Computed values

DFT (r2SCAN) run on rock-salt CrN in Fm-3m, interstitial B finished: binding energy of one added B atom = -4.06 eV, volume that one added B atom takes up = 8.7 Å³, change of the cell's net moment with one B atom added = 1.12 μB
hybrid DFT (HSE06) run on strontium calcium molybdenum oxide Sr2CaMoO6 in P21/c finished: calculated band gap = 3.87 eV [expt.: band gap 2.7 eV (powder, diffuse reflectance)]
r2SCAN+U run on potassium iron fluoride K2FeF6 in I4/mmm (remark: the magnetic order is undecided) finished: net moment = 0.44 μB per atom
r2SCAN+rVV10 run on Ba2PdZn intermetallic in R3m finished: volume = 37.1 Å³ per atom